{"formula": "rutile-type IrO2", "xc": "optB88-vdW", "remark": "without LO-TO splitting", "ω_max(Γ) [cm-1]": 737, "experiment": "highest zone-centre phonon = 752 cm⁻¹ (rutile, A1g, highest of Raman-active modes only, Raman scattering)"}
{"formula": "Ta3Mo", "sg": "P4/mmm", "case": "-1.5% biaxial strain in the (001) plane", "xc": "PET-OMAD-S (machine-learned potential)", "remark": "without LO-TO splitting", "ω_max(Γ) [cm-1]": 214}
{"formula": "WMo", "sg": "Cmmm", "case": "-0.75% biaxial strain in the (010) plane", "xc": "PET-OMAD-S (machine-learned potential)", "remark": "without LO-TO splitting", "ω_max(Γ) [cm-1]": 244}
{"formula": "FeCrSiGe", "sg": "P21", "xc": "MACE-MPA-0 (machine-learned potential)", "remark": "without LO-TO splitting", "ω_max(Γ) [cm-1]": 357}
{"formula": "IrVO3", "sg": "R3c", "xc": "SevenNet-0 (machine-learned potential)", "remark": "not the ground state; without LO-TO splitting", "ω_max(Γ) [cm-1]": 543}
{"formula": "InGaNSb", "sg": "P3m1", "xc": "PET-OMat-S (machine-learned potential)", "remark": "without LO-TO splitting", "ω_max(Γ) [cm-1]": 496}
{"formula": "BaF2", "sg": "Fm-3m", "case": "in the SrF2 lattice", "xc": "DFT-PBE", "remark": "doubtful; without LO-TO splitting", "ω_max(Γ) [cm-1]": 323, "experiment": "unstrained BaF2 (fluorite, Fm-3m): highest zone-centre phonon = 240.9 cm⁻¹ (single crystal, 300 K, Raman spectroscopy)"}
{"formula": "SiGe", "sg": "Pmma", "case": "+1% biaxial strain in the (010) plane", "xc": "DFT (LDA)", "remark": "without LO-TO splitting", "ω_max(Γ) [cm-1]": 478, "experiment": "Si0.5Ge0.5 (diamond-type random alloy, Fd-3m): highest zone-centre phonon = 490 cm⁻¹ (film, 300 K, Raman scattering)"}
{"formula": "Bi3Sn2Pd3Au7", "sg": "P3m1", "xc": "PET-OMAD-S (machine-learned potential)", "remark": "without LO-TO splitting", "ω_max(Γ) [cm-1]": 177}
{"formula": "AlZr2Sc", "sg": "Fm-3m", "xc": "PET-OMat-S (machine-learned potential)", "remark": "without LO-TO splitting", "ω_max(Γ) [cm-1]": 241}
{"formula": "ZnHgTe2", "sg": "P-4m2", "case": "-2.25% [110] uniaxial strain, lateral dimensions fixed", "xc": "Stillinger-Weber (force field)", "remark": "without LO-TO splitting", "ω_max(Γ) [cm-1]": 266}
{"formula": "Ni2PdRuGe4", "sg": "Pm", "xc": "MACE-MPA-0 (machine-learned potential)", "remark": "without LO-TO splitting", "ω_max(Γ) [cm-1]": 254}